Simulation summary

We ran DFT-LDA on rhombohedral GeSe (R-3m) (+2.4% shear strain between [1-100] and [11-20]) (remark: without LO-TO splitting) and found that its highest Γ-point phonon frequency is 256 cm⁻¹. Experimentally, unstrained GeSe (gamma, hexagonal layered, P63mc) has a highest zone-centre phonon of 269 cm⁻¹ (Raman spectroscopy).

When TiTa2NbC4 (P4/mmm) is calculated with mBEEF, the formation energy per atom is -0.70 eV per atom.

When triclinic Se3Sn3Te5Zr (P1) is calculated with rVV10, the volume per atom is 31.4 A^3/atom.

When cubic CuGa2Ru (Fm-3m) is calculated with MS-B86bl, the formation energy per atom is -0.16 eV per atom.

We ran PET-OMAD-S (machine-learned potential) on tetragonal CuHf2NZr (P4/mmm) and found that its volume per atom is 16.3 A^3/atom.

We ran DFT-LDA on cubic AlAuFeTa (F-43m) (remark: not the ground state) and found that its DOS within ~0.2 eV of E_F is 0.710 states/eV per atom, its mean magnitude of the group velocity on the Fermi surface is 3.514 10⁵ m/s, its near-E_F spin polarization is -25.39 % and its maximum spin magnetic moment on a single atom is 1.273 Bohr magnetons.

We ran r2SCAN meta-GGA on rhombohedral BeCdS4Zn2 (R3m) (-1.5% biaxial strain in the (0001) plane) (remark: without LO-TO splitting) and found that its highest Γ-point phonon frequency is 605 cm⁻¹.

When tetragonal CuPd2Sn (P4/mmm) is calculated with DFT (PBEsol), the volume per atom is 15.1 A^3/atom.

We ran SevenNet-l3i5 (machine-learned potential) on orthorhombic Cd5MgTe6 (C222) and found that its volume per atom is 36.0 A^3/atom.

We ran DFT (PBEsol) on rhombohedral CrF6Sr (R-3) (remark: doubtful: it relaxed to a cell whose proportions differ from the given one's by over 8%) and found that its formation energy per atom is -3.04 eV per atom.

When trigonal CaMg5Sb4 (P-3m1) is calculated with WC, the calculated band gap E_g is 0.39 eV.

We ran DFT (PBEsol) on half-Heusler GeIrNb (-1.5% uniaxial strain along [111]) and found that its calculated band gap E_g is 0.54 eV.

When tetragonal IrLa4Zn3 (P4/mmm) is calculated with PET-OMat-S (machine-learned potential), the formation energy per atom is -0.41 eV per atom.

When cubic Ag2Br6Ru (Fm-3m) is calculated with SevenNet-l3i5 (machine-learned potential) (remark: not the ground state), the formation energy per atom is -0.18 eV per atom.

When trigonal Ag3Al2La2Ni (P3m1) is calculated with PET-OMat-S (machine-learned potential), the formation energy per atom is -0.34 eV per atom.

When Be2Zn3Se5 (R3m) is calculated with PET-MAD-S 1.6 (machine-learned potential), the volume per atom is 20.5 A^3/atom.